crystal; symmetry; theory; atomic volume [Å^3/atom]; experiment
hexagonal Li3Sb; P63/mmc; PBE+D3; 19; volume 19.88 Å³/atom (diffraction)